Simulation summary

Within GGA-PBE, cubic Ir₃Pt (Pm3̄m) is found to have a DOS within ~0.4 eV of E_F of 1.295 states/eV per atom, a Drude ħω_p (rms average over x, y and z) of 9.123 eV, a product of resistivity and electron mean free path, averaged over directions of 3.682 10⁻¹⁶ Ω m² and a mixing energy relative to Pt and Ir in the Fm3̄m structure of 93.90 meV per atom.
tetragonal HfTiO₄ (100) (P4̄2₁m) (film 7.1 angstroms in thickness) was studied in GGA-PBE, where its ionization potential (IP) equals 7.56 eV.
Within vdW-DF-C09, a 2D sheet of rhombohedral Bi₂Te₃ (R3̄m) (2-layer stack) is found to have an electron affinity of 4.40 eV. In experiments on Bi2Te3 (R-3m), the electron affinity is 5.2 eV.
tetragonal Sn₂SiGeC₄ (P4̄m2) was studied in GGA-PBEsol, where its unit-cell parameter a equals 3.347 Å and its unit-cell parameter c equals 9.538 Å.
Within PET-OMAD-S (machine-learned potential), Zn6SSe5 (Cm) (remark: without LO-TO splitting) is found to have a highest phonon wavenumber at q = 0 (without LO–TO splitting) of 295 cm⁻¹.
Within GGA-PBEsol, Se_Br in rocksalt AgBr (Fm3̄m) (substitution level 1/16) is found to have an energy of substitution of 1.01 eV.
Ga_Si (site 1 of 3) in monoclinic W₃MoSi₈ (C2/m) (substitution level 1/24) was studied in r²SCAN, where its DOS within ~0.4 eV of E_F equals 0.136 states/eV per atom.
Within LDA, a (001) film of CaBr2 (about 11 Å thick, with Sn for the outermost Ca) is found to have an electron affinity of 3.64 eV.
Within GGA-PBEsol, neutral Geᵢ in hexagonal Ti₅Ge₃ (P6₃/mcm) (32 atoms/cell) is found to have a DOS within ~0.4 eV of E_F of 0.674 states/eV per atom.
Neutral V_Ge (site 1 of 5) in trigonal Si₆Ge₅Sn (P3m1) (36-atom cell, chemical potentials of the pure elements) was studied in PET-OMat-S (machine-learned potential), where its energy of formation equals 3.01 eV.
The (010) surface of ZnAs (Pbca) (3.7 Å film) was studied in GGA-PBE, where its ionization potential (IP) equals 4.74 eV.
Within GGA-PBE, trigonal Nb₂CN (P3m1) (remark: doubtful) is found to have an average Fermi velocity of 3.399 10⁵ m/s.
Within GGA-PBEsol, a neutral In-on-As antisite (site 1 of 5) in In2Ga3As5 (P1) (30-atom cell) (remark: doubtful) is found to have a total spin moment m_s of the cell of 0.444 μ_B and a largest local spin magnetic moment μ_spin of 0.068 μ_B.
Within r²SCAN+rVV10, 3R-WS₂ is found to have a hole effective mass (harmonic mean over directions) of 0.655 m_e. Experimentally, WS2 (single layer, P63/mmc) has a hole mass of 0.4 m_e (monolayer, film, 110 K, ARPES).
hexagonal YMn₆Ge₆ (P6/mmm) was studied in TPSS, where its net spin moment equals 0.89 Bohr magnetons per atom.
Within PBE+rVV10L, a 2D sheet of rhombohedral GaAsP₂Se₆ (R3) (2-layer stack) is found to have a calculated band gap of 0.68 eV.
Zn_Ga (site 2 of 5) in trigonal Ga₅AlP₄As₂ (P3m1) (5% Zn-doped) was studied in GGA-PBEsol, where its calculated widest DOS gap near the Fermi level E_F equals 1.017 eV and its calculated energy separation between the highest filled and lowest empty states equals 0.000 eV.
Within GFN1-xTB (tight binding), monoclinic HfZrTi₆N₈ (P2/m) is found to have a K_0 of 229 GPa.
Hf3ZrN4 (Pm-3m) was studied in GGA-PBEsol, where its E_form equals -1.97 eV atom⁻¹.
The (001) surface of Ti (Fm-3m) (10.3 Å film) was studied in GGA-PBEsol, where its DOS within ~0.2 eV of E_F equals 1.974 states/eV per atom.
Ga4TeSe3 (P3m1) was studied in PBE+D3(BJ), where its E_form equals -0.48 eV atom⁻¹.
rocksalt LiBr was studied in r²SCAN, where its VRH Poisson's ratio equals 0.226, its polycrystalline longitudinal sound velocity equals 3.930 km/s, its polycrystalline transverse sound velocity equals 2.338 km/s and its Θ_D (elastic) equals 280.6 K. Measurements on it find a Poisson's ratio of 0.259 (rock salt, 300 K, Hill average of single-crystal elastic constants, ultrasonic pulse), a longitudinal speed of sound of 3.624 km/s (rock salt, 295 K, Hill average of single-crystal elastic constants, ultrasonic pulse), a transverse speed of sound of 2.072 km/s (NaCl structure, polycrystal, derived from elastic constants and density, VRH average) and a Debye temperature of 267 K (NaCl type, 298 K, diffraction, X-ray Debye-Waller factors).
Neutral V_Co in monoclinic Co₂NiSi₆ (C2/m) (36 atoms/cell) was studied in GGA-PBEsol, where its DOS within ~0.4 eV of E_F equals 0.222 states/eV per atom.
Within r²SCAN, the (11-20) surface of MgZnO2 (R-3m) (7.5 Å film) is found to have a specific surface energy of 2.11 J m-2.